Computed values

Task: estimate the PBE result for HfZrTi₂Cr₈ (P3m1, #156).
Answer: atomic volume 14.2 A^3/atom

Task: estimate the PBE0@PBE result for ZnSiN₂ (R3m, #160) (biaxially strained by -1.2% in the (0001) plane).
Answer: calculated minimum direct band gap 2.999 eV

Q: What does PBEsol give for W2MoC3 (P-6m2) (+2% uniaxial strain along [11-20])?
A: The DOS within ~0.2 eV of EF is 0.177 states/eV per atom.

Task: estimate the PBE0@PBE result for In₃GaP₄ (P4̄3m, #215) (-1% uniaxial strain parallel to [110]).
Answer: calculated minimum direct band gap 1.905 eV
When In0.75Ga0.25P (P63mc) is measured, the band gap is 1.6 eV (nanostructure, 10 K, photoluminescence assigned to band-to-band emission).

Q: What does GFN1-xTB (tight binding) give for GeSi₃C₆ (R3m, #160) (pressure: 1.5 GPa)?
A: The atomic volume is 10.5 A^3/atom.

Q: What does PBE+D3(BJ) give for Ga₂AlBAs₄ (Pm, #6)?
A: The electron band mass is 0.21 m₀.

Q: What does LDA give for AuCuSn₂ (P3̄m1, #164)?
A: The DOS within ~0.2 eV of EF is 0.324 states/eV per atom and the average vF is 11.29 10⁵ m/s.

Q: What does PET-MAD-S 1.6 (machine-learned potential) give for SnSi₅ (P3m1, #156) (cell parameters taken from GeSi₅)?
A: The Hill shear modulus is 44.72 GPa, the Hill Young's modulus EH is 118.0 GPa, the c11 is 172.2 GPa, the c12 is 78.66 GPa, the c13 is 69.32 GPa and the c33 is 202.3 GPa.

Q: What does r2SCAN give for PbFe2HfO6 (R32) (remark: not the ground state)?
A: The magnetic moment is 1.00 μB/atom.

Q: What does PBEsol give for GaAlN₂ (P3m1, #156) (biaxially strained by +1% in the (0001) plane)?
A: The energy difference ΔE with respect to the unstrained lattice is 2.947 meV/atom and the ⟨σ∥⟩ (tension positive) is 4.252 GPa.

Q: What does PBEsol give for CdZn₃Te₄ (P3m1, #156) (biaxially strained by -1.2% in the (0001) plane)?
A: The electron band mass is 0.08 m₀.

Task: estimate the PBE result for antiperovskite Mn₃GaC (Pm3̄m, #221).
Answer: magnetic moment 0.82 μB/atom
In the lab, it shows a saturation moment per atom of 0.852 μB (cubic perovskite, ferromagnetic cubic phase).

Q: What does PBEsol give for β-pyrochlore RbOs₂O₆?
A: The cell parameter a is 10.12 Å, the density is 7.210 g/cm^3, the nearest-neighbor distance averaged over all atoms is 2.042 Å, the min. Rb–1NN distance is 3.137 Å and the first-shell Rb bond distance (max.) is 3.137 Å.
In the lab, it shows a = 10.114 Å (β-pyrochlore).

Task: estimate the PBEsol result for Ge5C (I-4m2).
Answer: atomic volume 18.8 A^3/atom

Task: estimate the PBEsol result for Sn4S5Se3 (Cm) (-1.5% biaxial strain in the (001) plane, other dimensions held).
Answer: calculated minimum direct band gap 0.390 eV
In the lab, unstrained SnS1.25Se0.75 (alloy, P-3m1) shows an optical gap of 1.71 eV (300 K, piezoreflectance).

Task: estimate the LDA result for Si4C3Ge (P-43m).
Answer: atomic volume 12.3 A^3/atom